compound	space group	system	functional	remark	result	lab value
CoCuRbTe$_{2}$	I$\bar{4}$m2, tetragonal	-	PBEsol+SOC	-	electronic density of states near the Fermi level (within about 0.2 eV) 0.990 states/eV per atom; highest spin magnetic moment among all atomic sites 1.835 μ_B; highest atom-resolved orbital moment m$_{L}$ in absolute value 0.302 μ_B	-
Al$_{5}$IrHf$_{2}$	C2/m, monoclinic	-	r²SCAN+D3(BJ)-ATM	-	electronic density of states near the Fermi level (within about 0.2 eV) 0.396 states/eV per atom	-
CrRu2Ir6	C2/m	+1.6% biaxial strain in the (001) plane, other dimensions held	r²SCAN	-	electronic density of states near the Fermi level (within about 0.2 eV) 0.909 states/eV per atom; strain energy E$_{s}$ 17.63 meV atom⁻¹; average in-plane stress (tensile positive) 12.12 GPa	-
AgRb$_{2}$F$_{5}$	P4/mmm, tetragonal	-1.5% uniaxial strain along [100]	LAK	-	electronic density of states near the Fermi level (within about 0.2 eV) 0.612 states/eV per atom	-
In$_{2}$Si$_{5}$	R$\bar{3}$m, rhombohedral	-	PBEsol	doubtful	electronic density of states near the Fermi level (within about 0.2 eV) 0.372 states/eV per atom	-
CdSnTe2	P4/mmm	-	HSE06	-	electronic density of states near the Fermi level (within about 0.2 eV) 0.154 states/eV per atom; average band velocity magnitude at E$_{F}$ 8.010 10⁵ m/s	-
Pd$_{8}$Te	I4/mmm, tetragonal	-	HSE06	-	electronic density of states near the Fermi level (within about 0.2 eV) 0.614 states/eV per atom	-
InAl2N2Sb	P3m1	-	MS-B86bl	-	electronic density of states near the Fermi level (within about 0.2 eV) 0.212 states/eV per atom	-
Sn$_{5}$Ge$_{4}$Si	Cm, monoclinic	-	r²SCAN	-	electronic density of states near the Fermi level (within about 0.2 eV) 0.011 states/eV per atom	-
Pt2S3	R-3m	at 3 GPa	rev-vdW-DF2	-	electronic density of states near the Fermi level (within about 0.2 eV) 0.252 states/eV per atom	-
BaPdGa6	P4/mmm	-	r²SCAN	doubtful	electronic density of states near the Fermi level (within about 0.2 eV) 0.327 states/eV per atom	-
Ti3Ru2Ga3	P-62m	-	PBEsol	-	electronic density of states near the Fermi level (within about 0.2 eV) 0.701 states/eV per atom	-
Sc$_{2}$PSe	Pmmn, orthorhombic	on the lattice of Sc2AsSe	TPSS	-	electronic density of states near the Fermi level (within about 0.2 eV) 0.361 states/eV per atom	-
In3BN2P2	P3m1	at 3 GPa	PBEsol	-	electronic density of states near the Fermi level (within about 0.2 eV) 0.112 states/eV per atom	-
A15 V3Si	Pm-3n	-	PBEsol	-	electronic density of states near the Fermi level (within about 0.2 eV) 1.528 states/eV per atom; C11 265.3 GPa; C12 177.1 GPa; C44 55.51 GPa	C11 = 233.6 GPa (A15, single crystal, 77 K), C12 = 151 GPa (A15, single crystal, 77 K), C44 = 80.9 GPa (300 K)
CoMnGe	I4mm, tetragonal	-	LDA (VWN)	-	electronic density of states near the Fermi level (within about 0.2 eV) 0.788 states/eV per atom; average band velocity magnitude at E$_{F}$ 2.653 10⁵ m/s; spin polarization near the Fermi level -0.51 %; highest spin magnetic moment among all atomic sites 1.916 μ_B	CoMnGe (hexagonal Ni2In-type, P63/mmc): ordered moment = 2.4 μB (for Mn, NMR)